Computed values

## rhombohedral GeSe (11-20), 7.8 Å film
HSE06@PBE results
ionization potential (IP): 5.1 eV
observed: GeSe (orthorhombic (GeS-type, Pnma)): ionisation energy 5.47 eV (photoemission)

## GaAlSb2 (R3m), (11-20) surface, 4.4 Å film
HSE06@PBE results
ionization potential (IP): 5.3 eV